DFT results

LaCu2BiO2Te2 (space group Cm, No. 8) | SOGGA (remark: doubtful: it includes the strain energy of another functional's geometry) | energy relative to the P4mm ordering: -4.532 meV atom⁻¹
ordered ZrSnS2.5Se1.5 (space group P3m1, No. 156) | r2SCAN+D3(BJ) | electron band mass: 0.56 m_e
Fe2Co7Pt3 (space group Cm) | PBEsol | net magnetic moment μ: 1.5 Bohr magnetons per atom
MgNa2SiSe4 (space group I-42m) | PBEsol | mean atomic volume: 27 A^3/atom
Cu2CdSiSe3Te (space group Cm) | HSE03 | electron band mass: 0.13 m_e
Zr4C2NO (space group P-1, No. 2) | r2SCAN | ρ: 6.910 g/cm^3 | average nearest-neighbor distance: 2.293 Å | unit-cell parameter a: 6.564 Å | lattice constant b: 6.571 Å | cell length c: 6.585 Å
Ni3Au2AgSn2 (space group Amm2, No. 38) | PET-OMat-S (machine-learned potential) | formation energy per atom: 0.0 eV/atom
TiVMn2S8 (space group P1, No. 1) | r2SCAN+rVV10 | ρ: 3.493 g/cm^3 | average nearest-neighbor distance: 2.322 Å | unit-cell parameter a: 6.634 Å | lattice constant b: 6.692 Å | cell length c: 10.51 Å
LiNbO3-type MgTiO3 (space group R3c), -1% biaxial strain in the (0001) plane | PET-MAD-S 1.6 (machine-learned potential) | mean atomic volume: 10 A^3/atom [experimental value: unstrained MgTiO3 (R-3): volume = 10.25 Å³/atom (diffraction)]
Ca2FeRu3Si2P2 (space group Cm) | mBEEF (remark: doubtful: it includes the strain energy of another functional's geometry) | formation energy per atom: -0.7 eV/atom
MgIn2SiN4 (space group I-42m, No. 121), +0.8% biaxial strain in the (001) plane | HSE06 | mean atomic volume: 13 A^3/atom
Ta3C (space group Cmcm, No. 63), on the lattice of V3C | r2SCAN | optical reflectivity at a wavelength of 589 nm: 59.16 % | refractive index at a wavelength of 589 nm: 3.901 | k (589 nm): 3.767 | refractive index at a wavelength of 193 nm: 2.550 | k (193 nm): 2.552
Pt3PbSb2 (space group Cmcm, No. 63) | r2SCAN+rVV10+SOC (remark: doubtful: it includes the strain energy of another functional's geometry) | formation energy per atom: -0.3 eV/atom
ordered HgSe0.4Te0.6 (space group Immm, No. 71) | PET-OMat-S (machine-learned potential) | min. optical phonon freq. at Γ (imag. as negative): -73.07 cm⁻¹
A15 V3Ge (space group Pm-3n, No. 223), +0.5% uniaxial strain along [110] | HSE06 (remark: doubtful: the cells may differ in a second way, such as a distortion that only some of them made, so their differences needn't come from the stated change) | mean atomic volume: 13 A^3/atom [experimental value: unstrained V3Ge (Pm-3n): volume = 13.48 Å³/atom (diffraction)]
VCrPt6 (space group P4/mmm, No. 123) | BEEF-vdW | net magnetic moment μ: 0.5 Bohr magnetons per atom
ordered In0.5Al0.5P0.5As0.5 (space group P3m1, No. 156) | r2SCAN+D3(BJ) | mean atomic volume: 24 A^3/atom
SnPtO4 (space group Cmmm), +1.5% biaxial strain in the (100) plane | rev-vdW-DF2 | mean atomic volume: 12 A^3/atom
VW3N5 (space group Cm) | LDA | DOS near E_F (about ±0.2 eV): 0.458 states/eV per atom
K2NiF4-type strontium orthostannate (space group I4/mmm, No. 139), at 3 GPa | PBEsol | reciprocal of the direction-averaged inverse hole effective mass: 1.293 m_e
zinc nitride (space group R-3c, No. 167) | PET-MAD-S 1.6 (machine-learned potential) | formation energy per atom: 0.0 eV/atom [experimental value: Zn3N2 (cubic, Ia-3): formation enthalpy = -22.6 kJ/mol (298 K)]
Sc4AgZn2Al (space group C2, No. 5) | BEEF-vdW | DOS near E_F (about ±0.4 eV): 0.851 states/eV per atom
ScCo2 (space group Fd-3m), spins ferromagnetic | PBEsol | unit-cell parameter a: 6.789 Å | ρ: 6.912 g/cm^3 | average nearest-neighbor distance: 2.538 Å [experimental value: ScCo2 (MgCu2 type, Fd-3m): a = 6.928 Å]
Pb3HgTe4 (space group P4/mmm) | PET-MAD-S 1.6 (machine-learned potential) | mean atomic volume: 34 A^3/atom
ordered Cs0.5Na0.5CdP (space group P4mm, No. 99) | mTASK | reciprocal of the direction-averaged inverse hole effective mass: 0.600 m_e
TaNb5Mo6 (space group Immm), -1.5% biaxial strain in the (100) plane | r2SCAN | maximum first-shell bond length around tantalum: 2.809 Å | perpendicular strain ε_⊥ along the (100) normal: 1.730 %
Cs2Ca2H2Cl3F (space group C2/m, No. 12) | TM (remark: doubtful: it includes the strain energy of another functional's geometry) | energy relative to the Fmmm ordering: -0.480 meV atom⁻¹
CoPdNi4 (space group Pm, No. 6) | r2SCAN | formation energy per atom: 0.0 eV/atom
sodium octafluorotantalate (space group C2/c, No. 15), at 2 GPa | r2SCAN | calculated energy gap: 5.6 eV
ordered Ga0.5Al0.5As0.125P0.125Sb0.75 (space group Cm, No. 8), at 3 GPa | PET-OMat-S (machine-learned potential) | mean atomic volume: 27 A^3/atom
Ni2CrAl3O8 (space group R-3m, No. 166) | HSE06 | calculated energy gap: 3.6 eV
rutile tin dioxide, -1.5% biaxial strain in the (100) plane | TASK | reciprocal of the direction-averaged inverse hole effective mass: 1.381 m_e